DFT results

Sc2ZnSe4 spinel by r2SCAN+rVV10 → formation energy -1.63 eV per atom
InTi3N [Pm-3m, No. 221] by r²SCAN → formation energy -0.98 eV per atom
PdTeICl [P-1] by rev-vdW-DF2 → formation energy -0.44 eV per atom
SnSe [R3m, No. 160] by r2SCAN+rVV10 → formation energy -0.44 eV per atom [lab value: SnSe (Pnma): formation enthalpy -91 kJ/mol]
In3PtCa3Ge2 [P-62m, No. 189] by r²SCAN → formation energy -0.77 eV per atom
CuPt-ordered InGaP2 [R3m] by HSE06 → formation energy -0.39 eV per atom
As2S5 [P21/c, No. 14] by r2SCAN+rVV10 → formation energy -0.06 eV per atom [lab value: As2S5 (amorphous): formation enthalpy -146 kJ/mol (298.15 K)]
InCdPS [Pmn21, No. 31] by r²SCAN → formation energy -0.58 eV per atom
CrB-type NiPr by r²SCAN → formation energy -0.24 eV per atom [lab value: formation enthalpy -56.2 kJ/mol (298 K, high temperature calorimetry)]
ZnNiY [P-62m, No. 189] by r²SCAN → formation energy -0.42 eV per atom
FeNiCsF6 [Imma, No. 74] by r2SCAN+U → formation energy -2.69 eV per atom
VBi3O7 [P-1, No. 2] by r2SCAN+rVV10 → formation energy -1.82 eV per atom
Cs2BaTe2O6 [R-3m, No. 166] by r²SCAN → formation energy -1.80 eV per atom
AuCuHf [P4/nmm, No. 129] by r²SCAN → formation energy -0.33 eV per atom
BeHgS2 [I-42d, No. 122] by r2SCAN+rVV10 → formation energy -0.70 eV per atom
Ti2Si [I4/mmm, No. 139] by PBEsol → formation energy -0.41 eV per atom
Cd2MgO3 [P-3m1, No. 164] by HSE06 → formation energy -1.57 eV per atom
L10 IrMn by r²SCAN → formation energy -0.47 eV per atom
Re2La3O10 [C2/m, No. 12] by r²SCAN → formation energy -2.86 eV per atom
GaPrTe2 [Cmcm, No. 63] by r2SCAN+rVV10 → formation energy -1.16 eV per atom
RhGe [Pnma] by r²SCAN → formation energy -0.56 eV per atom [lab value: formation enthalpy -110 kJ/mol (by direct synthesis calorimetry)]
Ga6Sr2O11 [Pnnm, No. 58] by PBE0 → formation energy -2.24 eV per atom
NiFe3P2 [P-62m, No. 189] by r²SCAN → formation energy -0.38 eV per atom
Co4VTa [F-43m, No. 216] by r²SCAN → formation energy -0.08 eV per atom
ZnPdSm [P-62m, No. 189] by r²SCAN → formation energy -0.75 eV per atom
NiV2Se4 [C2/m] by r2SCAN+rVV10 → formation energy -0.81 eV per atom
ZrWO4 [I41/amd] by r2SCAN+U → formation energy -2.87 eV per atom
CaLa2O4 [Cmce] by HSE06 → formation energy -3.21 eV per atom
TiNi4P2 [P42/mnm] by r²SCAN → formation energy -0.72 eV per atom
Ni2Ca5P [I4/mcm, No. 140] by r²SCAN → formation energy -0.40 eV per atom
Pt7Sb [Fm-3m] by r²SCAN → formation energy -0.10 eV per atom
SnGa4Sb2Te [I-42m, No. 121] by HSE06+D3 → formation energy -0.17 eV per atom